Computed values

Q: What does DFT (r2SCAN) give for GeMg2O6Si in Cc, no. 9?
A: The mean atomic volume is 11.3 A^3/atom.

Experimentally, Al2Pt (Fm-3m) has a volume of 17.20 Å³/atom (diffraction).
Task: estimate the rSCAN result for fluorite-type Al2Pt.
Answer: mean atomic volume 17.2 A^3/atom